Computed values

GeSiO4 (Cmmm) | DFT-PBEsol (remark: doubtful: it includes the strain energy of another functional's geometry) | formation energy from the elements -2.22 eV atom⁻¹
rhombohedral BiFeO$_3$ | DFT-PBE (remark: doubtful) | m$_h$* (harmonic average over directions) 3.264 m0
SnSiO4 (P21), +1.5% uniaxial strain along [010] | DFT-PBE | cell volume per atom 16.8 A^3/atom
TaMoC$_2$ (P4/mmm), +1% uniaxial strain along [110] | DFT-PBE | average Poisson strain -0.170 %
YSc$_2$Ga$_2$N$_5$ (Imm2), -1.6% uniaxial strain along [001] | PET-OMAD-S+D3(BJ) (machine-learned potential) | strain energy 3.105 meV atom⁻¹ | tension-positive uniaxial stress -5.753 GPa
InBSb$_2$ (R3m), at 4.5 GPa | AM05 | density of states N(E) averaged over approximately E$_F$ ± 0.2 eV 0.308 states/eV per atom | ⟨v$_F$⟩ 5.772 10⁵ m/s
Al$_2$InGaO$_6$ (P$\bar{3}$m1) | HSE06@PBE | calculated band gap E$_g$ 4.08 eV
Ce$_3$HfO$_8$ (P4/mmm) | LAK (remark: doubtful) | conduction-band effective mass 7.13 m0
In$_3$PSb$_2$ (I$\bar{4}$m2), +1.5% biaxial strain in the (001) plane, other dimensions held | PBE+D3(BJ) | strain energy 4.549 meV atom⁻¹ | average in-plane stress (σ$_{xx}$ + σ$_{yy}$)/2 (tensile > 0) 1.463 GPa
K$_2$TaNbO$_6$ (P4/mmm), +2.4% uniaxial strain along [001] | DFT-PBE | strain energy 8.024 meV atom⁻¹ | tension-positive uniaxial stress 7.918 GPa
GaAlPAs (Pmm2), +1% biaxial strain in the (001) plane, other dimensions held | DFT-PBEsol | minimum optical phonon frequency ω$_{min}$ at the Γ point (imaginary modes negative) 59.93 1/cm
BaSrTi2O6 (Amm2), +4.5% biaxial strain in the (001) plane | rigid-ion Morse (force field) (remark: doubtful) | cell volume per atom 13.3 A^3/atom
TaVO$_5$ (I4mm) | DFT-PBE (remark: doubtful: the gap is so narrow that the bands may be crossed or inverted) | calculated band gap E$_g$ 0.14 eV
PdNiSi$_2$ (P2$_1$/m), +3% biaxial strain in the (001) plane | DFT-PBE | maximum first-shell Pd–neighbour separation r$_{max}$ 2.893 Å | lattice strain Δd/d$_0$ of the (001) planes -3.191 %
Ni$_4$GeSi$_3$ (Pm) | MACE-MPA-0 (machine-learned potential) | G$_{Hill}$ 70.27 GPa | Young's modulus (Voigt–Reuss–Hill average) 183.4 GPa
Hg$_5$Se$_2$Te$_3$ (R3m), +2% biaxial strain in the (001) plane | DFT-PBE | strain energy 5.651 meV atom⁻¹ | average in-plane stress (σ$_{xx}$ + σ$_{yy}$)/2 (tensile > 0) 1.291 GPa
hexagonal close-packed Rh | GFN1-xTB (tight binding) | cell volume per atom 14.4 A^3/atom; vs measured: Rh (Fm-3m): volume = 13.75 Å³/atom (diffraction)
PdSe (P4$_2$/m) | SevenNet-l3i5 (machine-learned potential) | cell volume per atom 20.6 A^3/atom; vs measured: PdSe (P42/mbc): volume = 19.50 Å³/atom (153 K, diffraction)
SrBaRu$_2$O$_6$ (Fm$\bar{3}$m), at 4 GPa | AM05 (remark: doubtful) | cell volume per atom 12.1 A^3/atom
Cs$_2$HgTe (Fm$\bar{3}$m) | PET-OMAD-S+D3(BJ) (machine-learned potential) | G$_{Hill}$ 7.84 GPa | Young's modulus (Voigt–Reuss–Hill average) 20.52 GPa | elastic stiffness coefficient c$_{11}$ 21.38 GPa | elastic stiffness coefficient c$_{12}$ 16.03 GPa | elastic stiffness coefficient c$_{44}$ 15.51 GPa | Poisson's ratio (Voigt–Reuss–Hill average) 0.308
melonite (NiTe$_2$) | PBE+D3(BJ) | cell parameter a 3.840 Å | c lattice constant 5.107 Å | ρ 7.993 g/cc | mean nearest-neighbour (NN) spacing 2.576 Å | shortest Te–neighbor distance in the first coordination shell 2.576 Å | maximum first-shell Te–neighbour separation r$_{max}$ 2.576 Å; vs measured: a = 3.85 Å (hP3), density = 7.73 g/cm³ (melonite, natural mineral, composition may vary towards NiTe)
Ca$_2$AlNbO$_6$ (P4/mmm) | DFT-PBE | cell volume per atom 11.8 A^3/atom
HgZnTe2 (P-4m2), -3% uniaxial strain along [001] | Stillinger-Weber (force field) | minimum optical phonon frequency ω$_{min}$ at the Γ point (imaginary modes negative) 63.04 1/cm
C, 2D form, +2.4% biaxial strain in its plane | DFT-PBEsol | vacuum work function 4.51 eV